Calculated properties

r²SCAN+rVV10 predicts that PdTeO3 (C2/m, no. 12) has a volume per atom of 13 Å³ per atom. r2SCAN predicts that LiAuCm4O8 (Cmmm, no. 65) has a volume per atom of 14 Å³ per atom. r2SCAN predicts that MgPd3Sb2 (C2/m, no. 12) has a volume per atom of 19 Å³ per atom. r2SCAN gives La5Sn2 (C2/c, no. 15) a volume per atom of 34 Å³ per atom. r2SCAN predicts that CuCr5S8 (F-43m, no. 216) has a volume per atom of 18 Å³ per atom. r2SCAN predicts that Ti2TaSn (P4/mmm, no. 123) has a volume per atom of 18 Å³ per atom. r2SCAN predicts that Ba5Au2Zn (I4/mcm, no. 140) has a volume per atom of 40 Å³ per atom. r²SCAN+U+rVV10 predicts that RbSnVBr6 (P312) has a volume per atom of 35 Å³ per atom. r²SCAN+rVV10 gives TlAlSe2 (C2/c, no. 15) a volume per atom of 28 Å³ per atom. r2SCAN predicts that LiAg2CuCl4 (Pmn2_1, no. 31) has a volume per atom of 23 Å³ per atom. r²SCAN+rVV10 predicts that ordered Cs0.6Na0.4I (Immm, no. 71) has a volume per atom of 43 Å³ per atom. r²SCAN+rVV10 predicts that CsK2CdCl5 (Immm, no. 71) has a volume per atom of 31 Å³ per atom. r²SCAN+U+rVV10 gives V3O7 (trivanadium heptoxide) (P1, no. 1) a volume per atom of 14 Å³ per atom. r²SCAN+rVV10 predicts that C10H13NO6 (P1, no. 1) has a volume per atom of 9 Å³ per atom. r2SCAN gives TmRh3C (Pm-3m, no. 221) a volume per atom of 14 Å³ per atom. r²SCAN+U+rVV10 gives YAgMnCl6 (P-31c, no. 163) a volume per atom of 25 Å³ per atom. r²SCAN+rVV10 predicts that RbBrCl6 (C2/m) has a volume per atom of 31 Å³ per atom. r2SCAN predicts that Nd2AuP3 (Pnma, no. 62) has a volume per atom of 22 Å³ per atom. Experimentally, Nd2AuP3 (P21/c) has a volume of 21.30 Å³/atom (diffraction). r²SCAN+U gives KTi8O16 (P-1, no. 2) a volume per atom of 12 Å³ per atom. r²SCAN+rVV10 gives C14H10Cl2O2 (P-1, no. 2) a volume per atom of 10 Å³ per atom. r2SCAN gives Y2NbIr3 (P6_3/mmc, no. 194) a volume per atom of 19 Å³ per atom. r2SCAN predicts that Rh3GeB (P4/mbm, no. 127) has a volume per atom of 13 Å³ per atom. r²SCAN+U predicts that Ba4U3O10 (C2, no. 5) has a volume per atom of 18 Å³ per atom. r²SCAN+rVV10 gives C4H7NO2S (P2_12_12_1, no. 19) a volume per atom of 9 Å³ per atom. In experiments on C4H7NO2S (P212121), the volume is 9.34 Å³/atom (293 K, diffraction). r²SCAN+U predicts that Zn2CrV3O8 (R-3, no. 148) has a volume per atom of 11 Å³ per atom. r2SCAN predicts that NaLiMoO4 (Cmcm, no. 63) has a volume per atom of 13 Å³ per atom. r2SCAN gives C15b PrMgNi4 a volume per atom of 15 Å³ per atom. r2SCAN gives Pd12ZnSb3 (P4/mmm, no. 123) a volume per atom of 16 Å³ per atom. r2SCAN gives Y5In2Bi (I4/mcm, no. 140) a volume per atom of 29 Å³ per atom. r²SCAN+rVV10 predicts that C4H18Cl6Hg3N2O2S2 (P-1, no. 2) has a volume per atom of 12 Å³ per atom. Experimentally, it has a volume of 12.81 Å³/atom (193 K, diffraction). r2SCAN gives Ce3CrN6 (Cmc2_1, no. 36) a volume per atom of 14 Å³ per atom. r2SCAN predicts that Nb2RuIr3 (Cmmm, no. 65) has a volume per atom of 15 Å³ per atom.